Calculated properties

1. ZrTiN2 (space group P4/mmm): DFT-LDA volume 11 Å³/atom
2. ZrTi3O8 (space group P1), biaxially strained by -1% in the (001) plane: rigid-ion Morse (force field) volume 12 Å³/atom
3. ZnSO4 (space group I-4): MACE-MPA-0 (machine-learned potential) volume 16 Å³/atom [experimental value: ZnSO4 (Pnma): volume = 11.48 Å³/atom (diffraction)]
4. LiBiO3 (space group R-3c): PBE+D3 volume 13 Å³/atom